## (001)-oriented TiNb4 surface (space group C2/m), 8.3-Å-thick slab
r²SCAN+D3(BJ)-ATM results
DOS within ~0.2 eV of EF: 1.401 states/eV per atom

## TiCuAl5 (space group R3m)
optB88-vdW results
DOS within ~0.4 eV of EF: 0.584 states/eV per atom

## BaSrZn2SiSn (space group P3m1), Zn_i (q = 0) center, 24-atom supercell
OFR2 results
DOS within ~0.4 eV of EF: 0.334 states/eV per atom

## U2Ru2Sn (space group P4/mbm)
hybrid DFT (HSE06) results
remark: doubtful: it includes the strain energy of another functional's geometry
formation energy from the elements: -0.4 eV atom⁻¹

## Ti4CoAl3 (space group Cm), (010) surface, 4.5 Å film
DFT-PBEsol results
surface energy: 1.9 J/m^2

## SrAuAs (space group P-6m2)
optPBE-vdW results
DOS within ~0.2 eV of EF: 0.133 states/eV per atom

## chloromagnesite (magnesium chloride)
r²SCAN+D3(BJ) results
directionally averaged hole effective mass (harmonic mean): 1.272 m0

## BaCaSi (space group Pnma)
rMS-RPBEl results
computed energy gap: 0.4 eV

## Cu5Ge (space group R32), Ga_Ge center, 1/4 substitution
BEEF-vdW results
DOS within ~0.4 eV of EF: 0.286 states/eV per atom

## RaB2SnO6 (space group R-3), V_Sn (q = 0) center, 40-atom supercell
HLE16 results
cell spin magnetic moment: 4.001 μ_B
largest atomic spin magnetic moment: 0.485 μ_B

## CaPdAs2 (space group P21/m), V_Ca (q = 0) center, 32-atom supercell
AM05 results
DOS within ~0.4 eV of EF: 0.386 states/eV per atom

## (11-20)-oriented SrFeO6I surface (space group P312), 5.2-Å-thick slab
HISS results
remark: not the ground state
largest atomic spin magnetic moment: 2.276 μ_B

## Cu2AsSe2S (space group Cmc21)
DFT-PBEsol results
remark: without LO-TO splitting
highest phonon wavenumber at q = 0 (without LO–TO splitting): 339 1/cm

## Ag2CdGeS4 (space group Pna21), Pb_Ge center, 1/4 substitution
SG4 results
computed widest gap in the density of states around EF: 0.474 eV
computed gap between the highest occupied and lowest unoccupied levels: 0.474 eV
observed: undoped Ag2CdGeS4 (orthorhombic, Pna2_1, Pna21): band gap 2.32 eV

## (11-20)-oriented Rb2KRhCl6 surface (space group P-3m1), 10.5-Å-thick slab
vdW-DF-cx results
VBM depth below vacuum: 5.5 eV

## In2GaAl3N6 (space group R3), neutral N vacancy (site 1 of 4), 48-atom cell, from the pure elements
hybrid DFT (HSE06) results
remark: doubtful: it includes the strain energy of another functional's geometry
ΔEf: 4.5 eV

## Hf2TiNi4Si4 (space group Immm), V_Si (q = 0) center (next to 2 Hf, 6 Ni and 1 Ti), 33-atom supercell
OFR2 results
DOS within ~0.4 eV of EF: 0.486 states/eV per atom

## InAlP2 (space group Pm), C_P center (site 1 of 6), 1/12 substitution
DFT (r2SCAN) results
computed widest gap in the density of states around EF: 1.652 eV
computed gap between the highest occupied and lowest unoccupied levels: 0.000 eV
observed: Al0.5In0.5P (alloy, F-43m): smallest direct gap 2.69 eV (film, 5 K)

## rhombohedral germanium telluride, Be_Ge center, 1/16 substitution
hybrid DFT (HSE06) results
remark: doubtful: it includes the strain energy of another functional's geometry
substitutional energy: -0.1 eV

## InSbTe2S (space group Cm)
r²SCAN+D3(BJ) results
ρ_calc: 5.891 g/cm^3
average nearest-neighbor distance: 2.748 Å
a: 20.87 Å
lattice constant b: 4.155 Å
c lattice constant: 7.102 Å
conventional unit cell angle β: 106.5 deg

## AgVF6 (space group C2/m)
DFT-PBEsol results
a: 9.547 Å
lattice constant b: 5.857 Å
c lattice constant: 5.544 Å
ρ_calc: 3.562 g/cm^3
average nearest-neighbor distance: 1.862 Å
conventional unit cell angle β: 124.9 deg

## (100)-oriented La8Al2Ge surface (space group C2/m), 8.8-Å-thick slab
rev-vdW-DF2 results
remark: doubtful: it includes the strain energy of another functional's geometry
surface energy: 1.1 J/m^2

## SrAuZn2Sn (space group I4mm)
r²SCAN+D3(BJ)+SOC results
DOS within ~0.4 eV of EF: 0.336 states/eV per atom

## Hf4SeS (space group Amm2)
MS-B86bl results
DOS within ~0.4 eV of EF: 0.437 states/eV per atom